Computed values

Within DFT-r2SCAN, YZn12 (I4/mmm) is found to have a cell volume per atom of 15 Å³ per atom. In the lab, YZn12 (I4/mmm) shows a volume of 15.73 Å³/atom (diffraction). cubic ZnMn2S4 (Fd-3m, #227) was studied in DFT-r2SCAN, where its cell volume per atom equals 19 Å³ per atom. cubic Mn3Ru (Fm-3m, #225) was studied in DFT-r2SCAN, where its cell volume per atom equals 14 Å³ per atom. FeSe (P4/nmm) (no spin) was studied in r2SCAN+rVV10, where its cell volume per atom equals 18 Å³ per atom. As measured, FeSe (P4/nmm) has a volume of 19.68 Å³/atom (293 K, diffraction). Within DFT-r2SCAN, cubic YB6 (Pm-3m, #221) is found to have a cell volume per atom of 10 Å³ per atom. monoclinic CuF2 was studied in r2SCAN+U, where its cell volume per atom equals 11 Å³ per atom. In the lab, it shows a volume of 11.45 Å³/atom (diffraction). trigonal BaMg5As4 (P-3m1, #164) was studied in DFT-r2SCAN, where its cell volume per atom equals 24 Å³ per atom. Within r2SCAN+rVV10, tetragonal Sc2GeSe (P4/mmm, #123) is found to have a cell volume per atom of 20 Å³ per atom.